Computed values

crystal; space group; functional; result; measured
tetragonal Zr4RuRh; I422; r²SCAN; "ρ 7.81 g/cc; ΔE vs. competing phases 47 meV/atom; atomisation energy per atom 6.24 eV per atom; DOS at the Fermi level 0.89 per eV per atom"; -
BaOs4As12; Im-3; a learned potential, quasi-harmonic to first order, on a structure that the potential relaxed and DFT didn't; axial thermal expansivity (1/c)(dc/dT) at 300 K from an ML potential 7.4 ppm/°C; -
cubic La4Pb3; I-43d; r²SCAN; E_form -0.85 eV per atom; formation enthalpy = -489.1 kJ/mol (300 K, direct isoperibol calorimetry)
monoclinic K2NaBN2; C2/m; HSE06; E_form -0.45 eV per atom; -